Compound, Symmetry, Case, Functional, Remark, Result
NPr3Tl, No. 221, (211) face, r²SCAN, -, surface energy 1.14 J m-2
Mg2Cd2Te3Se, Cm, (010) surface, r²SCAN+rVV10, -, valence band maximum below the vacuum level 5.84 eV
LaMn2P2, I4/mmm, -, r²SCAN, -, shear modulus of elasticity 40 GPa; Young's modulus of elasticity 102 GPa
CoRhTi2, No. 123, -, r²SCAN, -, density ρ 7.61 g/cm3; energy above the lowest-energy combination of other phases -5 meV atom⁻¹; atomization energy per atom 5.48 eV/atom; D(E_F) 0.64 per eV per atom
Mn2Fe3Ga3, Pmmm, -, r²SCAN, -, site magnetic moment (max.) 3.29 Bohr magnetons; μ_0M 0.00 T; absolute DOS spin polarization at E_F 0.00 %; energy of the lowest non-ferromagnetic order relative to the ferromagnetic state -19 meV per magnetic atom
ZrAu, P4/mmm, (110) surface, r²SCAN+rVV10, -, work function φ 3.86 eV
MgN2Nb, No. 194, (10-13) face, r²SCAN, -, surface energy 2.18 J m-2
Be35FeSe36, No. 1, -, r²SCAN, -, incompressibility 52 GPa
MnBe2Si, R3m, -, PBEsol, the magnetic order is undecided, site magnetic moment (max.) 1.05 Bohr magnetons; μ_0M 0.29 T; absolute DOS spin polarization at E_F 68 %; energy of the lowest non-ferromagnetic order relative to the ferromagnetic state 2 meV per magnetic atom
BeCd2Te3, No. 36, -, r²SCAN+rVV10, -, incompressibility 48 GPa
perovskite gadolinium orthogallate, -, -, PBE0, -, calculated band gap 6.45 eV
B8Ba4Br3Ga2NaO18, No. 102, -, an estimate of Ce³⁺'s light (r²SCAN+U ΔSCF and a learned potential's force constants), -, estimated Ce³⁺ Stokes shift 0.18 eV; estimated spectral width of each of the two luminescence bands of trivalent cerium at 300 K 172 meV
Ba2O4Th, No. 55, -, DD-r²SCANH with spin-orbit coupling, -, calculated band gap 5.32 eV
B6Ba2MgO12, No. 148, (01-15) face, r²SCAN, -, valence band maximum below the vacuum level 5.89 eV
L10 PtZn, -, "(101) face, slab: large", RPBE, -, DFT (RPBE) adsorption energy for H* -0.28 eV; DFT (RPBE) adsorption energy for S* -0.899 eV; RPBE adsorption energy of H relative to that of S 0.62 eV
GeMg2Pt5, No. 55, (031) face, r²SCAN, -, surface energy 1.64 J m-2
Cu2B2SeS3, C2, -, "the study of doping limits (r²SCAN, against HSE06's band edges)", -, n-type doping limit below the CBM 1.68 eV; p-type doping limit above the VBM -0.70 eV
O11Ta2W2, No. 166, -, r²SCAN+rVV10, -, density ρ 6.55 g/cm3; energy above the lowest-energy combination of other phases 58 meV atom⁻¹; atomization energy per atom 6.97 eV/atom
BiNa2Rb, No. 59, -, HSE06 with spin-orbit coupling, -, calculated band gap 0.05 eV
Hf2NbC2, C2/c, -, r²SCAN, -, magnetization M 0.00 μB per atom
BiO14Ru4Y3, No. 166, -, r²SCAN, -, cell volume per atom 12.1 Å3/atom
SrAl4O7, C2/c, compare: mixture, BEEF-vdW, -, formation energy calculated with the BEEF-vdW functional -3.106 eV/atom; standard deviation σ_BEEF of the formation energy E_f 0.368 eV/atom; ensemble uncertainty of the reaction energy for formation from the competing phases 19 meV atom⁻¹; fraction of the ensemble in which it is lower in energy than the mixture of competing phases 77 %
TaNi, R-3m, -, r²SCAN, the magnetic order is undecided, magnetization M 0.13 μB per atom
CdF7HfRb, No. 63, -, r²SCAN, -, cell volume per atom 16.0 Å3/atom